Computed values

With r2SCAN, we obtain for Co23Rh24IrAs24 in Pm a modulus of elasticity in shear of 60 GPa and a Young's modulus of elasticity of 164 GPa.
Calculations on GaIn3Sb4 in #215 with HSE06+D3 yield a calculated direct gap Eg^dir of 0.64 eV, a calculated band gap in the presence of spin-orbit coupling of 0.38 eV, a mass per unit volume of 5.87 g cm⁻³ and an energy relative to the most stable decomposition products of 12 meV atom⁻¹.
With r2SCAN, we obtain for Gd2HfN3 in #164 a mass per unit volume of 10.70 g cm⁻³, an energy relative to the most stable decomposition products of 12 meV atom⁻¹, an E_coh of 6.65 eV/atom and an electronic DOS g(EF) of 0.18 per eV per atom.
With r2SCAN, we obtain for B2Ga2O7Sr in #8 a magnetic moment of 0.00 μB/atom.
Calculations on BiInSe3 in #160 with G0W0 from r2SCAN yield a calculated G₀W₀ gap of 1.05 eV. As measured, BiInSe3 (alloy, R-3m) has a band gap of 0.85 eV (film, optical).
Calculations on S in an interstitial position (S_i) in Bi7O18Ta3 in #1 with r2SCAN, against HSE06's band edges yield a position of the defect's donor level below E_CBM of 1.76 eV, an acceptor energy level EA measured from the top of the valence band of 1.90 eV and an ionization energy of the deepest defect level, measured from the nearer band edge of 1.76 eV.
With r2SCAN, we obtain for interstitial Si in Zr2BN in Cmcm a M_tot(host cell + one Si atom) − M_tot(host cell) of 0.00 μB.
With r2SCAN, we obtain for TbMn4Al8 in I4/mmm a volume of 15.5 Å^3/atom.
With r2SCAN, we obtain for Al9Ir3Pr2 in #63 a mass per unit volume of 7.59 g cm⁻³, an energy relative to the most stable decomposition products of -114 meV atom⁻¹ and an electronic DOS g(EF) of 0.33 per eV per atom.
With r2SCAN+rVV10, we obtain for the (100) surface of Ag2HgSe2SiTe2 in #5 a surface energy of 0.33 J m⁻².
Calculations on AsGe2Te3 in #71 with r2SCAN+rVV10 yield a modulus of elasticity in shear of 22 GPa and a Young's modulus of elasticity of 60 GPa.
Calculations on the (10-10) surface of Mn3Pt in #194 with r2SCAN yield a WF of 4.26 eV.
With the study of a defect (r2SCAN+rVV10, against HSE06's band edges), we obtain for interstitial O in Si2Se in Cmcm a defect formation energy E_f (EF at midgap, most favorable chemical potentials) of 0.99 eV and an interstitial E_f at EF = Eg/2 (elemental chemical potential) of -3.59 eV.
Calculations on ErGeRh in #62 with r2SCAN yield a heat of formation of -1.08 eV/atom.
With r2SCAN, we obtain for orthorhombic BaSi2 a heat of formation of -0.46 eV/atom. Experiment gives BaSi2 (Pnma) a formation enthalpy of -36.6 kcal/mol (298 K).
Calculations on Sr16HfGe15O48 in Fm-3m with r2SCANh yield a volume of 11.1 Å^3/atom.
With r2SCAN+rVV10, we obtain for NiTe in #84 a mass per unit volume of 7.40 g cm⁻³, an energy relative to the most stable decomposition products of 211 meV atom⁻¹, an E_coh of 3.70 eV/atom and an electronic DOS g(EF) of 0.19 per eV per atom. When NiTe (NiAs type, P63/mmc) is measured, the density is 8.37 g/cm³ (powder, X-ray density). When NiTe (P63/mmc) is measured, the cohesive energy is 660 kJ/mol (heats of formation).
With r2SCAN+D4, we obtain for the (0001) surface of STaTe in #164 a WF of 4.22 eV.
Calculations on Ag8F48IrV7 in #2 with r2SCAN yield a mass per unit volume of 4.31 g cm⁻³, an energy relative to the most stable decomposition products of 0 meV atom⁻¹ and an E_coh of 4.08 eV/atom.
With r2SCAN, we obtain for InAl2N3 in Cmc21 a calculated bandgap energy of 2.29 eV.
Calculations on wurtz-kesterite Li2S4SnZn with G0W0 from r2SCAN yield a calculated difference between the direct and fundamental G0W0 band gaps without excitonic effects of 0.00 eV.
Calculations on Ag2CdGeS4 in #31 with r2SCAN+rVV10, harmonic yield a lowest zone-center optical phonon frequency from r2SCAN (imaginary modes shown as negative) of 27 1/cm, a highest zone-centre mode frequency from r²SCAN, neglecting LO–TO splitting of 391 1/cm, a lowest r2SCAN vibrational frequency among modes that double the unit cell (negative for an imaginary mode) of 24 1/cm, a wavenumber of the largest imaginary mode at the r²SCAN level (written as negative, 0 if absent) of 0 1/cm, a maximum phonon energy ħω_max (r²SCAN) of 409 1/cm and a mean vibrational frequency from the r²SCAN functional of 184 1/cm.
Calculations on Al3BN4 in #8 with r2SCAN yield a mass per unit volume of 3.30 g cm⁻³, an energy relative to the most stable decomposition products of 259 meV atom⁻¹ and an E_coh of 5.82 eV/atom.
Calculations on wurtzite AsIn in #186 with HSE06 with spin-orbit coupling yield a calculated bandgap energy of 0.35 eV. In experiments on AsIn (wurtzite, P63mc), the band gap is 0.44 eV (nanostructure, 300 K, polarized photocurrent spectroscopy).
With r2SCAN, we obtain for HLa4Pd8Pt12Si12 in #6 (without spin polarization) a volume of 16.9 Å^3/atom.
With r2SCAN+rVV10, we obtain for Y2GaSn in P21/m a mass per unit volume of 5.98 g cm⁻³, an energy relative to the most stable decomposition products of 7 meV atom⁻¹, an E_coh of 4.65 eV/atom and an electronic DOS g(EF) of 0.64 per eV per atom.
Calculations on Te5Tm2 in #63 with r2SCAN+rVV10 yield a mass per unit volume of 8.06 g cm⁻³, an energy relative to the most stable decomposition products of 28 meV atom⁻¹ and an electronic DOS g(EF) of 0.16 per eV per atom.
Calculations on a neutral missing Ca atom (V_Ca) in Ca2N2Pt in #139 (Ca-rich) with r2SCAN yield a defect formation enthalpy ΔHf of 5.11 eV.
With r2SCAN+rVV10, we obtain for As2GePbPd4 in #44 (face: (1 0 0)) a surface energy γ of the (100) face with its energetically favored termination of 0.98 J m⁻² and a work function of the most stable (100) termination of 4.18 eV.
Calculations on Ge4PbSeTe4 in #160 with HSE06 yield a calculated direct gap Eg^dir of 0.92 eV and a calculated band gap in the presence of spin-orbit coupling of 0.61 eV.
With r2SCAN, we obtain for a neutral missing Cu atom (V_Cu) in AgCuGa2Se4 in #82 (Cu-rich) a defect formation enthalpy ΔHf of 0.31 eV.
Calculations on BiPd2S2Sb in #4 with HSE06 with spin-orbit coupling yield a calculated bandgap energy of 0.00 eV.